r2SCAN+U predicts that rhombohedral Cu3FeRh4O9 in R3m, #160 has a mean atomic volume of 11.6 Å^3/atom. DFT (r2SCAN) gives hexagonal MnRu4AlB2 in P-6m2, #187 a mean atomic volume of 12.0 Å^3/atom. DFT (r2SCAN) gives monoclinic Pt3C in C2/m, #12 a mean atomic volume of 14.2 Å^3/atom. r2SCAN+rVV10 predicts that monoclinic ordered MgTe0.8S0.2 in P21/m, #11 has a mean atomic volume of 24.4 Å^3/atom. r2SCAN+rVV10 gives Nb2Te in P4/nmm a mean atomic volume of 21.6 Å^3/atom. r2SCANh predicts that tetragonal Ag4TeO5 in I4/m, #87 has a mean atomic volume of 13.8 Å^3/atom. r2SCAN+rVV10 gives monoclinic Ag3ScZrTe5 in C2/m, #12 a mean atomic volume of 27.4 Å^3/atom. r2SCAN+U predicts that SrCu3O4 in P4/mmm has a mean atomic volume of 13.3 Å^3/atom. DFT (r2SCAN) predicts that Mg3GeO5 in C2/m has a mean atomic volume of 10.3 Å^3/atom. DFT (r2SCAN) gives Zr2Ir5AlB2 in P4/mbm a mean atomic volume of 13.7 Å^3/atom. r2SCAN+rVV10 gives monoclinic HfSbPS6 in P21, #4 a mean atomic volume of 25.0 Å^3/atom. r2SCAN+U gives rhombohedral TiSnF6 in R-3, #148 a mean atomic volume of 15.8 Å^3/atom. DFT (r2SCAN) predicts that monoclinic Al3C2 in C2/m, #12 has a mean atomic volume of 12.3 Å^3/atom. DFT (r2SCAN) gives tetragonal Tl2MoSe4 in I-42m, #121 a mean atomic volume of 34.0 Å^3/atom. DFT (r2SCAN) gives monoclinic ordered Ba0.5Sr0.5I2 in P21/m, #11 a mean atomic volume of 41.8 Å^3/atom. DFT (r2SCAN) gives orthorhombic LiMnP in Pnma, #62 a mean atomic volume of 16.2 Å^3/atom. DFT (r2SCAN) gives η-AuSn4 in Ccce, #68 (without spin polarization) a mean atomic volume of 25.5 Å^3/atom. In experiments on AuSn4 (Aea2), the volume is 24.84 Å³/atom (diffraction). r2SCAN+U gives Mg4MnV3(PO4)4(OH)F3 in P1 a mean atomic volume of 12.2 Å^3/atom. DFT (r2SCAN) predicts that hexagonal NbMn3Al9 in P63/mmc, #194 has a mean atomic volume of 15.3 Å^3/atom. DFT (r2SCAN) predicts that tetragonal TaMo4C in P4/nmm, #129 has a mean atomic volume of 14.2 Å^3/atom. DFT (r2SCAN) gives Ag4RuO5 in P-1 a mean atomic volume of 14.4 Å^3/atom. r2SCAN+U predicts that Fe11O16 in P-4m2 has a mean atomic volume of 11.1 Å^3/atom. DFT (r2SCAN) predicts that tetragonal W4CrSi3 in I4/mcm, #140 has a mean atomic volume of 13.8 Å^3/atom. r2SCANh gives tetragonal NaMnRuF6 in P42nm, #102 a mean atomic volume of 12.9 Å^3/atom. DFT (r2SCAN) gives monoclinic BeWO3 in P21/c, #14 a mean atomic volume of 9.3 Å^3/atom. DFT (r2SCAN) gives AgCuO in Cmme a mean atomic volume of 15.1 Å^3/atom. DFT (r2SCAN) gives hexagonal CaF2 in P63/m, #176 a mean atomic volume of 13.9 Å^3/atom. Measurements on CaF2 (Fm-3m) find a volume of 13.59 Å³/atom (diffraction). DFT (r2SCAN) predicts that tetragonal Y2Cr3Sn5 in P4/mmm, #123 has a mean atomic volume of 23.0 Å^3/atom. hybrid DFT (HSE06) gives monoclinic BaV3NS4 in P21, #4 a mean atomic volume of 21.0 Å^3/atom. DFT (r2SCAN) gives tetragonal MgNbFe2P2 in P4/nmm, #129 a mean atomic volume of 13.9 Å^3/atom. DFT-PBEsol predicts that LuFeGe2 in Cmcm has a mean atomic volume of 16.9 Å^3/atom. DFT (r2SCAN) predicts that monoclinic VCu3P2 in P21, #4 has a mean atomic volume of 12.8 Å^3/atom.